Crystal & Symmetry & Theory & Bulk modulus [GPa] & experiment \\
\hline
Ta16Au3C8Sb3 & Imm2 & r²SCAN & 206 & - \\
yttrium oxyfluoride (YOF) & Pnma & r²SCAN & 141 & - \\
C2 Tb2 Te1 & C2/c & r²SCAN & 80 & - \\
NiCu2Zn2 & I4/mmm & r²SCAN & 152 & - \\
Ho1 O2 Tl1 & R-3m & r²SCAN & 98 & - \\
In1 Na1 Nb8 & P4/nmm & r²SCAN+rVV10 & 76 & - \\
Ba3 C1 F4 K1 N5 & Cmme & r²SCAN+rVV10 & 45 & - \\
Be3 Se2 Te1 & I-4m2 & r²SCAN+rVV10 & 73 & - \\
Cr1 Cs1 Mn1 N4 Sr1 & P21 & r²SCAN & 71 & - \\
C2 Nb2 Ti1 & R-3m & r²SCAN & 236 & - \\
Ge1 Mn1 O6 Te1 & P312 & r²SCAN+U & 140 & - \\
MgAl4As4Te & P21 & r²SCAN & 65 & - \\
Sc2Zr3Ge5 & Cmcm & r²SCAN & 115 & - \\
Cs1 Ge3 La7 Te5 & P21/m & r²SCAN & 45 & - \\
O5 Pb3 Sn1 & Pmc21 & r²SCAN & 31 & - \\
Ca1 F8 H4 K2 & P4/nnc & r²SCAN & 37 & - \\
rocksalt zirconium carbide & - & LDA & 248 & bulk modulus = 223.1 GPa (rock salt, single crystal, from stiffness constants) \\
Ge2 Ir2 O3 & P-1 & r²SCAN & 75 & - \\
V4O9 & C2/c & r²SCAN+U & 42 & - \\
Cu2Te & C2/m & r²SCAN & 28 & - \\
indium arsenate (InAsO4) & Pnma & r²SCAN+rVV10 & 86 & - \\
Cu2 Ni9 V3 Zn2 & P21/m & r²SCAN & 202 & - \\
S1 Se1 Ta8 & Cm & r²SCAN & 144 & - \\
Mo2 Ni5 O14 Te1 & R3 & r²SCAN+U+rVV10 & 78 & - \\
Ga2 N3 Ti4 & R-3m & r²SCAN & 185 & - \\
Cs3 F6 Y1 & Ia-3 & r²SCAN+rVV10 & 28 & - \\
Ag2 Na1 Y1 & P4/nmm & r²SCAN+rVV10 & 26 & - \\
Tl2Ir2O7 & P3121 & r²SCAN & 165 & - \\
lead-tin yellow type I (Pb2SnO4) & P42/mbc & r²SCAN & 58 & Pb2SnO4 (orthorhombic ambient phase, Pbam): bulk modulus = 36 GPa (high-pressure powder X-ray diffraction) \\
Hg3 N7 Nb3 Ta12 & P-31m & r²SCAN & 225 & - \\
Ac2 N6 V2 Y1 & I4/mmm & r²SCAN & 160 & - \\
HfGe7O16 & Fmmm & r²SCAN & 246 & - \\